Experiment gives AgLi (Pm-3m) a volume of 15.90 Å³/atom (diffraction). DFT (PBE) predicts that CsCl-type AgLi has a volume of 16.0 Å³/atom. PET-OMat-S (machine-learned potential) gives ordered Al$_{0.5}$In$_{0.5}$GaS$_3$ [R3] a volume of 19.5 Å³/atom. In experiments on InN (P63mc), the volume is 15.39 Å³/atom (diffraction). PET-OMat-S (machine-learned potential) gives InN [F-43m] a volume of 16.1 Å³/atom. SevenNet-l3i5+D3(BJ) (machine-learned potential) gives ordered Mg$_{0.25}$Zn$_{0.75}$O [Cm] a volume of 12.1 Å³/atom. WC predicts that ordered In$_{0.5}$Ga$_{0.5}$BiO$_3$ [R3] has a volume of 13.4 Å³/atom. MACE-MPA-0 (machine-learned potential) predicts that ordered NaMgSb$_{0.5}$P$_{0.5}$ [Cm] has a volume of 29.2 Å³/atom. DFT (PBE) predicts that ordered Mg$_{0.2}$Cd$_{0.8}$S$_{0.2}$Te$_{0.8}$ [Cm] has a volume of 33.6 Å³/atom. DFT-LDA predicts that TaNbAs2O10 [P4mm] has a volume of 12.5 Å³/atom. DFT (PBE) predicts that ZrTi$_3$VN$_5$ (zirconium titanium vanadium nitride) [I4mm] has a volume of 10.0 Å³/atom. vdW-DF-C09 predicts that intermetallic BaTl$_2$ [P6$_3$/mmc] has a volume of 33.2 Å³/atom. DFT (PBEsol) predicts that ordered Sn$_{0.75}$Si$_{0.25}$ [P$\bar{4}$m2] has a volume of 32.3 Å³/atom. When Th3Si2 (P4/mbm) is measured, the volume is 25.50 Å³/atom (diffraction). r2SCAN meta-GGA predicts that Th$_3$Si$_2$ (thorium silicide) [P4/mbm] has a volume of 25.7 Å³/atom. PET-OMat-S (machine-learned potential) predicts that YFe2B2 [I4/mmm] has a volume of 12.3 Å³/atom. DFT (PBEsol) predicts that Na$_2$Ag$_3$Cl$_5$ (sodium silver chloride) [C2/m] has a volume of 20.8 Å³/atom. DFT (PBE) predicts that LaScY2O6 [R3] has a volume of 14.7 Å³/atom. AM05 gives Sn3SiGe4 [Fmm2] a volume of 27.0 Å³/atom. In the lab, SiC (F-43m) shows a volume of 10.35 Å³/atom (diffraction). DFT (PBEsol) predicts that 3C-SiC [F-43m] has a volume of 10.4 Å³/atom. Experiment gives SiO2 (P6422) a volume of 13.23 Å³/atom (diffraction). r2SCAN meta-GGA predicts that beta-quartz silicon(IV) oxide has a volume of 13.7 Å³/atom. Experiment gives Ag (Fm-3m) a volume of 16.87 Å³/atom (diffraction). DFT (PBE) predicts that fcc metallic silver has a volume of 17.8 Å³/atom. When GeO2 (P3121) is measured, the volume is 13.53 Å³/atom (diffraction). DFT (PBEsol) predicts that α-quartz germanium(IV) oxide has a volume of 13.6 Å³/atom. DFT (PBE) predicts that ordered Sn$_{0.25}$Si$_{0.75}$O$_2$ [C2/m] has a volume of 9.1 Å³/atom. When As2Se3 (P21/c) is measured, the volume is 25.93 Å³/atom (diffraction). SevenNet-0+D3(BJ) (machine-learned potential) predicts that diarsenic triselenide [P2$_1$/c] has a volume of 23.4 Å³/atom. PET-OMat-S (machine-learned potential) gives Al5GaAs4Sb2 [Cm] a volume of 25.6 Å³/atom. EAM (force field) gives L12 Cu$_3$Al a volume of 12.0 Å³/atom.